tetragonal ordered Hf$_{0.5}$Zr$_{0.5}$O$_{2}$ (I4$_{1}$/a), ε_[001] = +1%, uniaxial / SevenNet-l3i5 (machine-learned potential) / mean atomic volume: 11.6 Å3/atom
rhombohedral ordered CdS$_{0.5}$Te$_{0.5}$ (R3m) / SevenNet-l3i5 (machine-learned potential) / mean atomic volume: 31.0 Å3/atom
orthorhombic strontium titanium oxide (Imma), ε_[100] = -1%, uniaxial / RPBE / mean atomic volume: 12.4 Å3/atom [observed: unstrained SrTiO3 (Pm-3m): volume = 11.85 Å³/atom (diffraction)]
Cd5S2SeTe2 (I-4m2), +1.2% uniaxial strain along [001] / AM05 / mean atomic volume: 29.6 Å3/atom
tetragonal barium zirconium titanium oxide Ba$_{2}$ZrTiO$_{6}$ (P4/mmm), ε_[110] = +1.2%, uniaxial / MACE-MPA-0+D3(BJ) (machine-learned potential) / mean atomic volume: 14.1 Å3/atom
orthorhombic niobium titanium vanadium oxide NbTi$_{2}$VO$_{8}$ (Cmm2) / DFT-PBE / mean atomic volume: 10.9 Å3/atom
orthorhombic GeSiSn (Imma) / RPBE / mean atomic volume: 27.7 Å3/atom
monoclinic AsB$_{6}$N$_{3}$P$_{2}$ (Cm), +2% (001) biaxial strain / DFT-PBEsol / mean atomic volume: 9.2 Å3/atom
tetragonal ordered AlAs$_{0.5}$P$_{0.5}$ (P-4m2) / MACE-MPA-0 (machine-learned potential) / mean atomic volume: 21.9 Å3/atom
rhombohedral Mg$_{2}$O$_{6}$SiTi (R-3), R-3 configuration, 100% heteroatomic pairs / SevenNet-0 (machine-learned potential) / mean atomic volume: 9.8 Å3/atom
rock-salt TiN (Fm-3m), -2% uniaxial strain along [001] / r2SCAN+D3(BJ)-ATM / mean atomic volume: 9.3 Å3/atom [observed: unstrained TiN (Fm-3m): volume = 9.51 Å³/atom (diffraction)]
L12 In$_{3}$Y / DFT (r2SCAN) / mean atomic volume: 24.6 Å3/atom [observed: volume = 24.33 Å³/atom (diffraction)]
cubic ordered Si$_{0.5}$Sn$_{0.5}$ (F-43m), ε_[111] = -1%, uniaxial / PET-OMat-S (machine-learned potential) / mean atomic volume: 27.8 Å3/atom
trigonal lead zinc sulfide PbZnS$_{2}$ (P3m1) / rev-vdW-DF2 / mean atomic volume: 23.3 Å3/atom
B2AlP2As (P3m1) / DFT-PBE / mean atomic volume: 15.4 Å3/atom
cubic perovskite barium titanium oxide / DFT-PBEsol / mean atomic volume: 12.5 Å3/atom [observed: volume = 12.87 Å³/atom (diffraction)]